Task: estimate the DFT (r2SCAN) result for KNbO3 (space group C2/m) (window: 120 400).
Answer: differential Raman cross-section per unit volume of the most intense peak between 120 and 400 cm⁻¹ 37.7 10⁻⁹ per cm and steradian, differential Raman cross-section per unit volume summed over all non-LO lines between 120 and 400 cm⁻¹ 375.1 10⁻⁹ per cm and steradian, area of the most intense Raman band in the 120–400 cm⁻¹ range as a percentage of the full-spectrum area 3 % and frequency of the highest optical mode at q = 0 neglecting LO–TO splitting 890 cm-1
In the lab, KNbO3 (orthorhombic perovskite, Amm2) shows a highest zone-centre phonon of 601 cm⁻¹ (ceramic, Raman).

Task: estimate the DFT-PBEsol result for Ba4O12ThTi3 (space group R3m) (window: 120 400).
Answer: differential Raman cross-section per unit volume of the most intense peak between 120 and 400 cm⁻¹ 101.4 10⁻⁹ per cm and steradian, differential Raman cross-section per unit volume summed over all non-LO lines between 120 and 400 cm⁻¹ 593.9 10⁻⁹ per cm and steradian, area of the most intense Raman band in the 120–400 cm⁻¹ range as a percentage of the full-spectrum area 5 % and frequency of the highest optical mode at q = 0 neglecting LO–TO splitting 769 cm-1